| Crystal | Space group | Case | Theory | Remark | Result | lab value |
|---|---|---|---|---|---|---|
| silicon carbide | No. 38 | (001) in-plane biaxial strain of +3% | non-SCC DFTB (tight binding) | without LO-TO splitting | highest zone-center phonon frequency 889 cm⁻¹ | unstrained SiC (3C (zinc blende), F-43m): highest zone-centre phonon = 797.5 cm⁻¹ (292 K, FTIR reflectance) |
| Th₂P₂SeS | No. 11 | P = 2 GPa | PBEsol | - | density of states within about 0.4 eV of the Fermi level 0.299 states/eV per atom | - |
| LaScB₂Se₆ | No. 148 | - | r2SCAN | - | hole mass (harmonic mean over directions) 0.557 m_e | - |
| WMoSTe₂Se | No. 31 | (010) in-plane biaxial strain of +1.2% | MACE-MPA-0+D3(BJ) (machine-learned potential) | - | volume 22 Å³ per atom | - |
| ZnSnPbCl6 | P312 | - | PBE | doubtful: it includes the strain energy of another functional's geometry | formation energy -1.0 eV per atom | - |
| TiTaC₂ | No. 123 | - | r2SCAN | - | elastic Debye temperature 721.1 K | - |
| ZrNb₅N₆ | No. 65 | P = 6 GPa | r2SCAN | - | longest distance from N to its first shell of neighbours 2.314 Å; change in volume -1.917 % | - |
| Ti₃V₂N₅ | No. 166 | - | PET-MAD-S 1.6 (machine-learned potential) | - | volume 9 Å³ per atom | - |
| Th₂InH₄ | No. 140 | - | PBEsol | - | lowest optical phonon at the zone centre (negative if imaginary) 32.84 cm⁻¹ | - |
| CdZnSSe | P3m1 | -1% biaxial strain in the (0001) plane | PBE | - | energy relative to the unstrained cell 1.822 meV/atom; mean in-plane stress, positive in tension -1.030 GPa | - |
| MnZr₂MoB₈ | No. 47 | - | PBEsol | - | volume 9 Å³ per atom | - |
| VNbS₄ | No. 65 | P = 2 GPa | PBE | - | density of states within about 0.2 eV of the Fermi level 0.640 states/eV per atom | - |
| NaBH₈O₇ | No. 2 | (001) in-plane biaxial strain of +2% | PBE+D3(BJ) | - | volume 9 Å³ per atom | unstrained NaBH8O7 (P-1): volume = 8.69 Å³/atom (diffraction) |
| BiAlS₃ | No. 161 | P = 0.5 GPa | optB88-vdW | - | volume 22 Å³ per atom | - |
| Sr2NCl | R-3m | -1.5% biaxial strain in the (0001) plane | PBE | - | lowest optical phonon at the zone centre (negative if imaginary) 104.0 cm⁻¹ | - |
| Rb₂LuAgI₆ | No. 225 | - | PBEsol | - | volume 40 Å³ per atom | - |